Computed values

DFT (PBEsol) run on PdYP in No. 194 finished: elastic constant C44 = 47.85 GPa, Poisson's ratio (Hill average) = 0.321, longitudinal speed of sound in a polycrystal = 5.321 km/s, transverse speed of sound in a polycrystal = 2.729 km/s, elastic Debye temperature = 345.6 K
PET-OMAD-S (machine-learned potential) run on chalcopyrite zinc tin diphosphide finished: volume = 22.3 Å³/atom
RPA@PBEsol run on TiTaSiC3 in No. 156 (remark: doubtful: it includes the strain energy of another functional's geometry) finished: energy of formation = -0.06 eV/atom
BEEF-vdW run on GaInY in No. 156 finished: volume = 23.6 Å³/atom
DFT (PBEsol) run on CdP2 (cadmium diphosphide) in No. 98 (remark: without LO-TO splitting) finished: top optical phonon = 447 cm-1; vs expt.: CdP2 (P43212): highest zone-centre phonon 465.7 cm⁻¹ (single crystal, infrared reflectance)
r2SCAN meta-GGA run on WC-type tantalum(IV) carbide finished: density = 13.93 g/cm³, mean distance to the nearest neighbour = 2.267 Å, lattice constant a = 3.046 Å, lattice constant c = 2.862 Å, mean distance from the Ta site to its 6 nearest neighbours = 2.267 Å; vs expt.: TaC (NaCl type, Fm-3m): density 14.5 g/cm³ (X-ray density)
DFT (PBEsol) run on Ag2Al2Se3Te in C2 finished: mean electron mass = 0.12 m_e
N12 run on AgAlSiS4 in I-4 finished: volume = 21.5 Å³/atom